Calculated properties

cubic TiNbAl4 in F-43m, #216
functional: HSE06
volume: 15.7 Å³/atom

MgCdSSe in P3m1, at 4 GPa
functional: HSE06
volume: 24.1 Å³/atom

EuIr3B2 in P6/mmm
functional: PBEsol
volume: 13.3 Å³/atom

orthorhombic Hf4C3O in Cmmm, #65
functional: PET-OMAD-S (machine-learned potential)
volume: 12.1 Å³/atom

orthorhombic Mo in Cccm, #66
functional: PBEsol
volume: 15.7 Å³/atom
lab value: Mo (Im-3m): volume 15.59 Å³/atom (diffraction)

trigonal In2Al4N3As3 in P3m1, #156
functional: r2SCAN+SOC
volume: 17.9 Å³/atom

tetragonal Sc2CuIn in P4/mmm, #123
functional: r2SCAN+SOC
volume: 19.7 Å³/atom

tetragonal InAl2P3 in I-4m2, #119, [001] axis strained uniaxially by +1%
functional: r2SCAN
volume: 22.2 Å³/atom